At the GFN1-xTB (tight binding) level, In4P3As [Pm] shows a bulk modulus of 64 GPa.
At the WC level, CuBiO2 [R-3m] (remark: doubtful) shows an electronic DOS in a window of about ±0.2 eV centered on the Fermi energy of 0.117 states/eV per atom.
According to MACE-MPA-0 (machine-learned potential), SnS [P-6m2] has a polycrystalline shear modulus in the Voigt-Reuss-Hill approximation of 14.64 GPa, a VRH-averaged elastic modulus E of 39.88 GPa, an elastic stiffness coefficient c11 of 52.15 GPa, an elastic stiffness coefficient c12 of 39.91 GPa, an elastic stiffness coefficient c13 of 33.51 GPa and an elastic stiffness coefficient c33 of 146.9 GPa. When SnS (Pnma) is measured, the shear modulus is 23.1 GPa (at room temperature, from the speeds of sound, on a sintered polycrystal) and the Young's modulus is 39.6 GPa (ultrasonic pulse echo).
At the PBE level, Si2N2O [Cmc21] (+1% uniaxial strain along [010]) shows a cell volume per atom of 12 A^3/atom. Experiment gives unstrained Si2N2O (Cmc21) a volume of 11.81 Å³/atom (diffraction).
At the r2SCAN level, Al4N3F3 [C2] ((001) in-plane biaxial strain of +2%) shows a cell volume per atom of 10 A^3/atom.
At the PBEsol level, TiSe2 [P42/nmc] (on the lattice of ZrSe2) (remark: doubtful) shows an electronic DOS in a window of about ±0.2 eV centered on the Fermi energy of 0.306 states/eV per atom.
At the PBEsol level, Hg2SeTe [P-4m2] shows a min. optical phonon freq. at Γ (imag. as negative) of 18.10 cm^-1.
According to MACE-MPA-0+D3(BJ) (machine-learned potential), skutterudite IrSb3 (-1.6% axial strain in the [111] direction) has an E_strained − E_unstrained of 3.008 meV/atom and a uniaxial stress (+ tensile, − compressive) of -2.373 GPa.